formula & symmetry & system & theory & remark & result & experiment \\
\hline
TlHF$_{2}$ & - & film, in (100) orientation,, film thickness ~9 Å, plane indexed on the ordered lattice & LDA & - & electron affinity 3.70 eV & - \\
orthorhombic lutetium manganite & - & Pb$_{Mn}$, doped with 12.5% lead & HSE06 & - & computed largest energy gap near the Fermi level 0.940 eV; computed energy of the lowest unoccupied state relative to the highest occupied state 0.940 eV; total magnetic moment per cell 27 μ_B; highest spin moment of any atom 3.511 μ_B & undoped LuMnO3 (P63cm): band gap 1.1 eV (single crystal, onset of optical conductivity) \\
Cu$_{4}$Si & I4/m, No. 87 & - & r2SCAN & - & unit-cell edge length a 5.623 Å; c 3.666 Å; crystal density 8.087 g/cm³; average distance from each atom to its closest neighbor 2.471 Å; minimum distance between any two atoms 2.471 Å & Cu4Si (phase not stated): density 7.53 g/cm³ \\
NbTa$_{6}$ & R$\bar{3}$, No. 148 & - & r2SCAN+SOC & - & computed energy band gap 0.00 eV & - \\
(001)-oriented AuCsSe$_{2}$S surface & C2/c, No. 15 & film 7.0 angstroms in thickness & optB88-vdW & - & computed direct gap E$_{g}$,dir 1.808 eV & - \\
Ga$_{2}$ZnBa$_{8}$ & C2/m, No. 12 & - & r2SCAN+D4 & - & average volume per atom 42.8 Å^3/atom & - \\
Cu$_{3}$SrGe$_{2}$ & P6$_{3}$/mmc, No. 194 & Sr$_{i}^{0}$, 36 atoms per supercell, pure elements as reference & SevenNet-l3i5 (machine-learned potential) & - & formation energy E$_{f}$ 1.75 eV & - \\
ZrY$_{2}$CaP$_{4}$ & P2/m, No. 10 & Sc$_{Zr}$, site fraction 1/4 & PBEsol & - & density of states within about 0.4 eV of the Fermi energy 0.223 states/eV per atom & - \\
Mg3Zn2 & Immm & (100) surface, 4.4 Å film & LDA & - & computed energy band gap 0.00 eV & - \\
(100)-oriented Au$_{6}$La surface & C2/c, No. 15 & film 7.7 angstroms in thickness & r2SCAN & - & vacuum work function 4.63 eV & - \\
Li$_{2}$H$_{6}$PtO$_{6}$ & P$\bar{3}$, No. 147 & two-dimensional (2D) nanosheet, thickness 1 layer & LDA & doubtful: it includes the strain energy of another functional's geometry & formation energy from the elements -1.34 eV atom⁻¹ & - \\
Mn$_{2}$Cr$_{3}$V$_{3}$ & Pmmm, No. 47 & Co$_{Cr}$ (next to 2 Cr and 6 V), site fraction 1/12 & PBEsol & - & substitution energy E$_{sub}$ 0.17 eV & - \\
TaBi$_{2}$NaO$_{6}$ & R3, No. 146 & V$_{Ta}^{0}$, 40 atoms per supercell, pure elements as reference & HSE06 & doubtful: it includes the strain energy of another functional's geometry & formation energy E$_{f}$ 13.99 eV & - \\
(110)-oriented Fr$_{5}$Br$_{2}$I$_{3}$ surface & C2/m, No. 12 & film 5.1 angstroms in thickness & r2SCAN & - & surface formation energy 0.17 J/m2 & - \\
BiSn$_{2}$Pd$_{9}$ & P4/mmm, No. 123 & Pb$_{Sn}$, site fraction 1/4 & BEEF-vdW & - & substitution energy E$_{sub}$ 0.81 eV & - \\
Mg3Y3Cu2Ga & P-62m & (10-10) surface, 6.4 Å film & PBEsol & - & surface formation energy 1.30 J/m2 & - \\